Computed values

QSGW run on wurtzite AlN in P63mc, on the r2SCAN structure finished: computed bandgap energy = 7.22 eV [lab value: band gap = 6.02 eV (298 K, direct)]
HSE06+D3 run on karrooite (MgTi2O5) in Cmcm finished: computed bandgap energy = 4.58 eV [lab value: band gap = 3.6 eV (298 K)]
HSE06+D3 run on chromium fluoride (CrF3) in R-3c (remark: D3 may have made this false) finished: computed bandgap energy = 5.29 eV
HSE06 with spin-orbit coupling run on BiCuOSe in P4/nmm, on the r2SCAN structure finished: computed bandgap energy = 0.72 eV [lab value: band gap = 0.82 eV (powder, infrared diffuse reflectance)]